Crystal & Space group & System & Method & Remark & Result & experimental value \\
\hline
Hg$_{8}$PdV$_{3}$ & P4/mmm, No. 123 & keeping the V$_{3}$PdZn$_{8}$ lattice & optB86b-vdW & - & net magnetic moment 0.1 μB per atom & - \\
Al$_{4}$CoTh & Cmcm, No. 63 & - & r²SCAN & - & formation energy -0.5 eV per atom & - \\
ordered Ta$_{0.2}$Nb$_{0.8}$N & R-3m, No. 166 & under 16 GPa pressure & PBEsol & - & volume 10 Å³ per atom & - \\
Bi2Sb2Se3Te3 & Cm & -3% uniaxial strain along [010] & PBE+D3(BJ) & - & longest distance from Se to its first shell of neighbours 2.897 Å; mean transverse strain 0.993 % & - \\
GeSc$_{2}$SeTe$_{3}$ & - & 2D sheet & rSCAN & doubtful & ionization potential 5.3 eV & - \\
TiMgO$_{3}$ perovskite & Pnma, No. 62 & - & rigid-ion Morse (force field) & - & energy relative to the I4/mcm structure -121.7 meV/atom & - \\
In3GaAlN5 & Cm & - & SevenNet-l3i5 (machine-learned potential) & - & bulk modulus 145 GPa & - \\
cubic TiSrO$_{3}$ & - & keeping the CaTiO$_{3}$ lattice & PBE & - & static dielectric constant 828 & unstrained TiSrO3 (cubic, Pm-3m): static permittivity = 310 \\
Ni3Pd3Sn2 & Pmm2 & - & PBE & - & volume 15 Å³ per atom & - \\
Hf$_{3}$Mn$_{3}$YGe$_{6}$ & P6mm, No. 183 & - & r²SCAN & doubtful: it relaxed to a cell whose proportions differ from the given one's by over 8% & density of states within about 0.4 eV of the Fermi level 0.499 states/eV per atom; spin polarisation near the Fermi level -3.92 %; largest spin moment on one atom 3.618 μB & - \\
zinc-blende AlAs & F-43m & -3% biaxial strain in the (001) plane & PBEsol & without LO-TO splitting & highest zone-center phonon frequency 372 cm⁻¹ & unstrained AlAs (zinc blende, F-43m): highest zone-centre phonon = 363 cm⁻¹ (Raman) \\
2H-CuAlO$_{2}$ & - & - & PBE & - & lowest optical phonon at the zone centre (negative if imaginary) 72.00 cm⁻¹; mean electronic relative permittivity 5.510; long-wavelength refractive index (mean over directions) 2.347; birefringence (extraordinary less ordinary index) -0.308 & CuAlO2 (R-3m): electronic permittivity = 5.1 (single crystal, in the basal plane, fit to refractive-index dispersion from interference fringes) \\
Fe$_{2}$CuSr$_{3}$O$_{6}$ & P4/mmm, No. 123 & (001) plane strained biaxially by +1.6% & r²SCAN & - & theoretical band gap 0.0 eV & - \\
rutile GeO$_{2}$ & P4$_{2}$/mnm, No. 136 & - & LDA+U & - & theoretical band gap 1.2 eV & band gap = 4.68 eV (rutile, 10 K, optical absorption) \\
ordered W$_{0.5}$Mo$_{0.5}$ & Ama2, No. 40 & - & MS2 & - & density of states within about 0.2 eV of the Fermi level 0.452 states/eV per atom & - \\
rock salt SrTe & Fm-3m, No. 225 & [001] axis strained uniaxially by -1.2% & HSE06 & - & theoretical band gap 2.6 eV & unstrained SrTe (Fm-3m): smallest direct gap = 3.6 eV (optical spectroscopy) \\
Pb$_{2}$GeSiO$_{8}$ & Cmm2, No. 35 & - & SevenNet-l3i5 (machine-learned potential) & - & lowest optical phonon at the zone centre (negative if imaginary) 74.86 cm⁻¹ & - \\
Al$_{2}$Ti$_{4}$CN & P-3m1, No. 164 & [1-100] axis strained uniaxially by -0.5% & PBEsol & - & volume 13 Å³ per atom & - \\
NaLaTi2O6 & I-42m & - & PBE0 & - & theoretical band gap 4.3 eV & - \\
GeSi$_{2}$N$_{4}$ & R3m, No. 160 & (11-20) plane strained biaxially by +3.6% & LDA & - & lattice constant a 5.687 Å; lattice constant c 14.16 Å; density 4.755 g/cm³; mean distance to the nearest neighbour 1.867 Å; shortest distance from N to its first shell of neighbours 1.799 Å; longest distance from N to its first shell of neighbours 2.012 Å & - \\
Pb$_{3}$STe$_{2}$ & I4/mmm, No. 139 & I4/mmm-ordered & PBEsol & - & lattice constant a 4.454 Å; lattice constant c 18.73 Å; density 8.126 g/cm³; mean distance to the nearest neighbour 3.034 Å & - \\
AlSc$_{2}$N$_{3}$ & P-3m1, No. 164 & under 3 GPa pressure & PBE & - & lattice constant a 3.091 Å; lattice constant c 7.519 Å; density 4.242 g/cm³; mean distance to the nearest neighbour 2.164 Å & - \\
layered LiCoO₂ & - & - & MACE-MPA-0 (machine-learned potential) & - & bulk modulus 146 GPa & bulk modulus = 149.2 GPa \\
Si2CGe & I-42d & - & GFN1-xTB (tight binding) & - & theoretical smallest direct gap 0.877 eV & - \\